Calculated properties

Q: What does HSEsol give for an Au dopant on a W site (AuW) in orthorhombic tungsten diphosphide (1 out of 12)?
A: The density of states within about 0.4 eV of the Fermi energy is 0.125 states/eV per atom.

Q: What does hybrid DFT (HSE06) give for K2Sr2STe2 (Immm)?
A: The ΔE_f is -1.53 eV per atom.

Q: What does BEEF-vdW give for the (100) surface of MgHg4Se5 (I-4m2) (6.5 Å slab) (remark: doubtful: it includes the strain energy of another functional's geometry)?
A: The surface formation energy is 0.26 J/m2.

Task: estimate the hybrid DFT (HSE06) result for BaHgSe2 (Pmc21).
Answer: calculated largest eigenvalue gap in the neighborhood of the Fermi level 1.592 eV and calculated ε(lowest unoccupied) − ε(highest occupied) 1.592 eV
As measured, it has a band gap of 1.56 eV (optical diffuse reflectance spectroscopy).